DFT results

crystal, symmetry, case, theory, result, measured
ZrMn2As2, I4/mmm, -, DFT-LDA, calculated energy gap 0.0 eV, -
AlSb (aluminium antimonide), P6_3/mmc, (0001) plane strained biaxially by -2%, MACE-MPA-0 (machine-learned potential), atomic volume 23 Å³ per atom, unstrained AlSb (F-43m): volume = 28.86 Å³/atom (diffraction)
Cd3MgSe4, R3m, -, r²SCAN+rVV10, atomic volume 28 Å³ per atom, -
Cu2AuIn2, P3m1, -, r²SCAN, atomic volume 18 Å³ per atom, -